First-principles data

* ordered Ge1.5Si1.5N4 in P-6, hexagonal: MACE-MPA-0 (machine-learned potential) V/N 11.6 Å3/atom
* MgZnSSe in P3m1, trigonal: DFT-PBEsol V/N 22.5 Å3/atom
* CoCu2 in I4/mmm, tetragonal: vdW-DF-cx net magnetic moment μ 0.52 Bohr magnetons per atom
* C40 CrSi2, +1.2% [0001] uniaxial strain: DFT-PBEsol electron band mass 0.79 m_0 [lab value: unstrained CrSi2 (C40, P6222): electron mass 20.2 m_e (density-of-states)]
* CsB2C6 in Amm2, orthorhombic, +0.8% [010] uniaxial strain: DFT (LDA) (remark: doubtful: the k-mesh, or the interpolation on it, may be too coarse) DOS near E_F (about ±0.2 eV) 0.236 states/eV per atom
* ZnSO4 in F-43m, cubic: DFT-PBE V/N 20.5 Å3/atom [lab value: ZnSO4 (Pnma): volume 11.48 Å³/atom (diffraction)]
* ZrSi2N4 in Cc, on the lattice of GeSi2N4: PBE0@PBE computed minimum vertical band gap 3.944 eV
* Y3Fe5Ge in Imma: DFT-PBE V/N 17.7 Å3/atom
* HfZrN2 in P4/mmm: DFT-PBE minimum optical phonon frequency ω_min at the Γ point (imaginary modes negative) 175.2 cm⁻¹
* CoPtGeSi in Pm, monoclinic: MACE-MPA-0 (machine-learned potential) V/N 14.2 Å3/atom
* NaLaS2 in R-3m: hybrid DFT (HSE06) computed band gap 3.43 eV
* ordered PbSe0.5Te0.5 in R3m, rhombohedral: DFT-PBEsol mass density 6.474 g/cm^3, ⟨d_NN⟩ 2.933 Å, unit-cell parameter a 4.306 Å, cell length c 29.76 Å, average distance from the Pb site to its 4 nearest neighbors 3.052 Å
* WMoSe3Te, atomically thin sheet, uniaxial strain ε_yy = +0.75%, y in-plane and ⊥ shortest lattice vector: DFT-PBEsol computed band gap 1.34 eV
* ScCuTi2O6 in I-42m: DFT (r2SCAN) unit-cell parameter a 5.242 Å, cell length c 7.652 Å, mass density 4.742 g/cm^3, ⟨d_NN⟩ 2.005 Å
* ZnTiRh2 in Fm-3m, cubic: DFT (r2SCAN) formation energy from the elements -0.86 eV atom⁻¹
* Ta2Nb2CN3 in P4/mmm, tetragonal, external pressure of 2 GPa: DFT (r2SCAN) unit-cell parameter a 4.417 Å, cell length c 4.413 Å, mass density 11.61 g/cm^3, ⟨d_NN⟩ 2.206 Å, smallest first-neighbour distance of tantalum 2.206 Å, maximum first-shell bond length around tantalum 2.208 Å